At the DFT (LDA) level, the Cl_Se defect (site 2 of 2) in Pb₆SSe₃Te₂ (space group C2/m) (x_Cl = 16.7%) shows a calculated widest band gap in the vicinity of the Fermi level of 0.330 eV and a calculated HOMO-LUMO gap of 0.000 eV. At the GAM level, the Re_In defect in orthorhombic lanthanum indium oxide (space group Pnma) (x_Re = 12.5%) shows a calculated widest band gap in the vicinity of the Fermi level of 1.951 eV and a calculated HOMO-LUMO gap of 0.054 eV. At the AM05 level, RbKI2O6 (space group Pm) shows a calculated widest band gap in the vicinity of the Fermi level of 2.678 eV and a calculated HOMO-LUMO gap of 2.678 eV. According to DFT-HSE06, the W_Nb defect in lithium niobite (LiNbO₂) (space group P6₃/mmc) (1/8 substitution) has a calculated widest band gap in the vicinity of the Fermi level of 2.049 eV and a calculated HOMO-LUMO gap of 0.000 eV. According to DFT-HSE06, Mg2Zn2Se3Te (space group Cm) has a calculated widest band gap in the vicinity of the Fermi level of 2.437 eV and a calculated HOMO-LUMO gap of 2.437 eV. At the DFT-HSE06 level, a neutral Sb-on-As antisite (site 1 of 2) in In4Al4As3Sb5 (space group Cm) (32-atom cell) shows a calculated widest band gap in the vicinity of the Fermi level of 0.963 eV and a calculated HOMO-LUMO gap of 0.963 eV. At the DFT-HSE06 level, the Br_Se defect (site 1 of 2) in Hg₂S₃Se₂Zn₃ (space group R3m) (1/8 substitution) shows a calculated widest band gap in the vicinity of the Fermi level of 0.468 eV and a calculated HOMO-LUMO gap of 0.000 eV. At the LC-ωPBE level, Ge₁₂SiSn₃ (space group P3m1) (remark: doubtful) shows a calculated widest band gap in the vicinity of the Fermi level of 4.084 eV and a calculated HOMO-LUMO gap of 4.084 eV. According to DFT-r2SCAN, Ni6V6O19Cl2 (space group P1) (close pair) (remark: doubtful) has a calculated widest band gap in the vicinity of the Fermi level of 0.946 eV and a calculated HOMO-LUMO gap of 0.349 eV. According to LAK, CsNaSe (space group P4/nmm) has a calculated widest band gap in the vicinity of the Fermi level of 2.821 eV and a calculated HOMO-LUMO gap of 2.821 eV. At the B1WC level, the Si_Ti (q = 0) defect in Fe₄Si₃Ti (space group P4/mmm) (supercell of 32 atoms) shows a calculated widest band gap in the vicinity of the Fermi level of 0.771 eV and a calculated HOMO-LUMO gap of 0.771 eV. According to mBJ, the Au_Ag defect in AgCl₆Ta (space group R3̄) (1/4 substitution) has a calculated widest band gap in the vicinity of the Fermi level of 1.733 eV and a calculated HOMO-LUMO gap of 1.733 eV. According to r²SCAN0, Ba₂LaO₆Ta (space group C2/m) has a calculated widest band gap in the vicinity of the Fermi level of 6.196 eV and a calculated HOMO-LUMO gap of 6.196 eV. According to DFT-HSE06, the As_S defect (site 2 of 3) in Cd₆S₅Se (space group P1) (1/15 substitution) has a calculated widest band gap in the vicinity of the Fermi level of 0.768 eV, a calculated HOMO-LUMO gap of 0.756 eV, a M_tot per cell of 1 μB and a largest on-site spin moment of 0.395 μB. According to AK13, the V_Pb (q = 0) defect (site 1 of 2) in CdPb₂SSe₂ (space group Imm2) (supercell of 30 atoms) has a calculated widest band gap in the vicinity of the Fermi level of 1.436 eV and a calculated HOMO-LUMO gap of 0.000 eV. At the DFT-r2SCAN level, BaCuLaS₃ (space group Pnma) shows a calculated widest band gap in the vicinity of the Fermi level of 1.278 eV and a calculated HOMO-LUMO gap of 1.278 eV. At the r²SCAN+rVV10 level, the Mn_Hg defect in wurtzite-stannite Cu₂HgS₄Si (1/4 substitution) shows a calculated widest band gap in the vicinity of the Fermi level of 0.919 eV and a calculated HOMO-LUMO gap of 0.919 eV. According to DFT-HSE06, Al₅As₅In₂P₂ (space group Cm) has a calculated widest band gap in the vicinity of the Fermi level of 1.685 eV and a calculated HOMO-LUMO gap of 1.685 eV. According to DFT-r2SCAN, Cl substituting for O (site 1 of 2) in CrPO4F (space group C2/c) (1 in 16) (remark: doubtful) has a calculated widest band gap in the vicinity of the Fermi level of 1.554 eV and a calculated HOMO-LUMO gap of 0.000 eV. At the DFT-HSE06 level, the Hg_Tl defect in Br₃SnTl (space group R3c) (1/6 substitution) shows a calculated widest band gap in the vicinity of the Fermi level of 1.125 eV and a calculated HOMO-LUMO gap of 0.000 eV. In experiments on undoped GaInO3 (β-Ga2O3 type, C2/m), the band gap is 3.3 eV (approximate). At the DFT-HSE06 level, the Re_In defect in hexagonal GaInO₃ (1/8 substitution) (remark: doubtful: the moment doesn't fit the electron count, so bands are partly filled on this k-mesh) shows a calculated widest band gap in the vicinity of the Fermi level of 2.043 eV, a calculated HOMO-LUMO gap of 0.000 eV, a M_tot per cell of 2.5 μB and a largest on-site spin moment of 2.299 μB. In experiments on undoped LiBr (NaCl structure, Fm-3m), the band gap is 7.6 eV. According to DFT-HSE06, the S_Br defect in lithium bromide (LiBr) (space group P4₂/mnm) (1/16 substitution) has a calculated widest band gap in the vicinity of the Fermi level of 3.540 eV, a calculated HOMO-LUMO gap of 2.257 eV, a M_tot per cell of 1 μB and a largest on-site spin moment of 0.516 μB. At the r²SCAN+rVV10 level, K₂Li₂SSe (space group P4mm) shows a calculated widest band gap in the vicinity of the Fermi level of 3.341 eV and a calculated HOMO-LUMO gap of 3.341 eV. According to mBJ, the I_Te defect (next to 2 Mg and 2 Zn) in MgSTe₃Zn₃ (space group Pm) (1/12 substitution) has a calculated widest band gap in the vicinity of the Fermi level of 1.505 eV and a calculated HOMO-LUMO gap of 0.000 eV. According to DFT-HSE06, the Hᵢ (q = 0) defect in K₂O₄Zn₃ (space group C2/c) (supercell of 36 atoms) has a calculated widest band gap in the vicinity of the Fermi level of 2.837 eV and a calculated HOMO-LUMO gap of 0.000 eV. In the lab, undoped O4SnW (β (cubic), P213) shows a band gap of 2.7 eV (direct, approximate). According to WC, the In_Sn defect in O₄SnW (space group P2₁3) (1/4 substitution) has a calculated widest band gap in the vicinity of the Fermi level of 1.659 eV and a calculated HOMO-LUMO gap of 0.495 eV. According to DFT-HSE06, the Si_P defect in As₂In₄PSb (space group P1) (1/4 substitution) has a calculated widest band gap in the vicinity of the Fermi level of 0.226 eV and a calculated HOMO-LUMO gap of 0.000 eV. According to TASK, the Te_S defect in CdCu₂SSe₃Si (space group Cm) (1/4 substitution) has a calculated widest band gap in the vicinity of the Fermi level of 1.334 eV and a calculated HOMO-LUMO gap of 1.334 eV. According to r²SCAN0, La2CdZnAs2O2 (space group P-4m2) has a calculated widest band gap in the vicinity of the Fermi level of 2.574 eV and a calculated HOMO-LUMO gap of 2.574 eV. At the DFT-r2SCAN level, AlGaSb₂ (space group Pmm2) shows a calculated widest band gap in the vicinity of the Fermi level of 0.945 eV and a calculated HOMO-LUMO gap of 0.945 eV. Experiment gives undoped LiO (P63/mmc) an optical gap of 3.0 eV (powder, 295 K, UV/Vis diffuse reflectance). According to DFT-HSE06, the Au_Li defect (site 2 of 2) in hexagonal dilithium peroxide (x_Au = 6.25%) has a calculated widest band gap in the vicinity of the Fermi level of 3.882 eV and a calculated HOMO-LUMO gap of 3.882 eV. Experiment gives undoped Zn2TiO4 (cubic inverse spinel, Fd-3m) an optical gap of 3.44 eV (direct Tauc plot, phase assigned within multiphase powder, diffuse reflectance Tauc plot). At the DFT-HSE06 level, a neutral Zn vacancy (4-fold site) in Zn2TiO4 (space group Imma) (28-atom cell) (remark: doubtful: the moment doesn't fit the electron count, so bands are partly filled on this k-mesh) shows a calculated widest band gap in the vicinity of the Fermi level of 2.666 eV, a calculated HOMO-LUMO gap of 0.000 eV, a M_tot per cell of 1 μB and a largest on-site spin moment of 0.331 μB.